First-principles data

Q: What does r²SCAN+rVV10 give for BeBrF in Cmc21?
A: The heat of formation is -2.3 eV/atom.

Task: estimate the DFT-r2SCAN result for Ba2LaFeS5 in Fmmm.
Answer: highest magnetic moment on any atom 3.52 Bohr magnetons, volume magnetization μ_0M 0.00 T and energy of the lowest non-ferromagnetic order relative to the ferromagnetic state -21 meV per magnetic atom

Q: What does r²SCAN+U give for Rb3VBr3Cl2 in P63/mcm?
A: The density is 3.69 g/cm^3 and the decomposition energy ΔE_d (compound minus competing phases) is 94 meV atom⁻¹.

Q: What does DFT-r2SCAN give for Ti2FeCo3Si2 in Pn-3m?
A: The mean atomic volume is 12 Å³/atom.

Task: estimate the DFT-r2SCAN result for CoRh9 in C2/m.
Answer: heat of formation 0.0 eV/atom

Q: What does DFT-r2SCAN give for V2SI2 in Fddd?
A: The mean atomic volume is 27 Å³/atom.

Task: estimate the DFT-r2SCAN result for UPtAl in P-62m.
Answer: mean atomic volume 20 Å³/atom

Q: What does DFT-r2SCAN give for Ta2CuSnAs4 in I-42m?
A: The net spin moment is 0.0 μ_B/atom.

Q: What does r²SCAN+U give for CoThI6 in P-31c?
A: The heat of formation is -1.0 eV/atom.

Task: estimate the DFT-r2SCAN result for Fr5Pb2F9 in I4/mmm.
Answer: heat of formation -2.7 eV/atom

Q: What does DFT-PBE give for LiMnTe2 in I-42d?
A: The heat of formation is -0.4 eV/atom.

Task: estimate the r²SCAN+U result for Rb2NiPdF6 in P4/mmm.
Answer: density 5.07 g/cm^3 and decomposition energy ΔE_d (compound minus competing phases) 3 meV atom⁻¹

Task: estimate the r²SCAN+U+rVV10 result for ferric chloride in Pnnm.
Answer: highest magnetic moment on any atom 4.01 Bohr magnetons, volume magnetization μ_0M 0.00 T and energy of the lowest non-ferromagnetic order relative to the ferromagnetic state -87.1 meV per magnetic atom
In the lab, FeCl3 (R-3) shows an ordered moment of 4.3 μB (for Fe, 4.2 K).

Task: estimate the r²SCAN+U+rVV10 result for MnPdO4 in P21/c.
Answer: mean atomic volume 10 Å³/atom

Task: estimate the r²SCAN+U result for CoVMoO7 in P-1.
Answer: heat of formation -1.8 eV/atom

Q: What does DFT-r2SCAN give for Cs2IO4Cl in P4/mmm (NM calculation)?
A: The computed band gap is 0.7 eV.

Task: estimate the DFT-r2SCAN result for Na2BaMg(PO4)2 in P-3.
Answer: net spin moment 0.0 μ_B/atom

Task: estimate the DFT-r2SCAN result for Ca2Mn2Ni15 in R-3m.
Answer: net spin moment 0.9 μ_B/atom

Q: What does r²SCAN+rVV10 give for AlSeCl in Pca21?
A: The density is 3.03 g/cm^3, the decomposition energy ΔE_d (compound minus competing phases) is 8 meV atom⁻¹ and the cohesive energy per atom is 3.95 eV/atom.
When AlSeCl (monoclinic, P21/m) is measured, the density is 2.43 g/cm³.

Task: estimate the DFT-r2SCAN result for CsNa2Pb2Cl7 in I4/mmm.
Answer: net spin moment 0.0 μ_B/atom

Q: What does r²SCAN+U+rVV10 give for MnPd2Cl6 in P-31m?
A: The density is 4.02 g/cm^3 and the decomposition energy ΔE_d (compound minus competing phases) is 51 meV atom⁻¹.

Q: What does DFT-r2SCAN give for FeCo2As in Fm-3m?
A: The bulk modulus B is 167 GPa.

Task: estimate the r²SCAN+rVV10 result for LiF·2H2O in P42/m.
Answer: heat of formation -1.6 eV/atom

Task: estimate the PBEsol+DMFT at 600 K result for Sr2CoO3Cl in P4/nmm.
Answer: magnetic-ion contribution to the states at the poorer edge of that gap 74 %

Q: What does DFT-r2SCAN give for CaNi2As2 in I4/mmm?
A: The modulus of rigidity is 46 GPa and the Young's modulus of elasticity is 118 GPa.

Q: What does optB86b-vdW give for rubidium perrhenate in I41/a?
A: The net spin moment is 0.0 μ_B/atom.

Task: estimate the r²SCAN+rVV10 result for Cs2VI6 in I4/mmm.
Answer: net spin moment 0.1 μ_B/atom

Task: estimate the DFT-r2SCAN result for cubic calcium fluoride.
Answer: mean atomic volume 13 Å³/atom
Experiment gives it a volume of 13.59 Å³/atom (diffraction).

Q: What does DFT-r2SCAN give for TlBiO2 in P31?
A: The heat of formation is -0.9 eV/atom.

Q: What does r²SCAN+U+rVV10 give for MgCo2Cl6 in Pnnm?
A: The computed band gap is 3.2 eV.

Task: estimate the r²SCAN+rVV10 result for K2W3Mo3Te6 in P-6.
Answer: mean atomic volume 26 Å³/atom

Q: What does r²SCAN+U give for MoBO3 in R-3c?
A: The net spin moment is 0.0 μ_B/atom.